Computed values

We ran DFT (PBEsol) on GeSiO4 [#65] ((001) plane strained biaxially by -1.5%) and found that its static k value is 11. We ran PBE+D3(BJ) on MgI2 [#186] and found that its static k value is 7. We ran DFT (PBE) on KYS2 [R-3m] (+1.5% uniaxial strain along [1-100]) and found that its static k value is 13. We ran DFT (PBEsol) on HfPN3 [#38] (remark: doubtful) and found that its static k value is 13. When SnSiO4 [#65] ((001) plane strained biaxially by -3%) is calculated with DFT (PBEsol), the static k value is 13. When Ba2PCl [R-3m] (+3% uniaxial strain along [1-100]) is calculated with DFT-LDA (remark: doubtful), the static k value is 18. When ScInN2 [#166] is calculated with DFT (PBE), the static k value is 49. We ran DFT (PBEsol) on InGaO3 II and found that its static k value is 13. We ran DFT (PBEsol) on Sc3AlN4 [P-43m] and found that its static k value is 12. We ran DFT-LDA on stishovite (SiO2) [#136] and found that its static k value is 10. Experiment gives SiO2 (amorphous, vitreous silica) a static permittivity of 3.8 (293 K). We ran DFT (PBEsol) on wurtzite GaN [#186] (under uniaxial strain of -1% in the [0001] direction) and found that its static k value is 10. As measured, unstrained GaN (wurtzite, P63mc) has a static permittivity of 8.9 (298 K). When CLYC (Cs2LiYCl6) (at 3 GPa) is calculated with DFT-LDA, the static k value is 8. We ran DFT (PBE) on ScAlN2 [#156] (under uniaxial strain of +1.2% in the [11-20] direction) and found that its static k value is 12. When rutile TiO2 [P42/mnm] is calculated with DFT (PBEsol), the static k value is 450. Experimentally, TiO2 (P42/mnm) has a static permittivity of 114 (rutile, powder state). When Sc5AlN6 [#187] is calculated with DFT (PBEsol), the static k value is 26. We ran DFT (PBEsol) on rutile GeO2 [#136] and found that its static k value is 14. When it is measured, the static permittivity is 14.5 (single crystal, in the basal plane, infrared reflectance).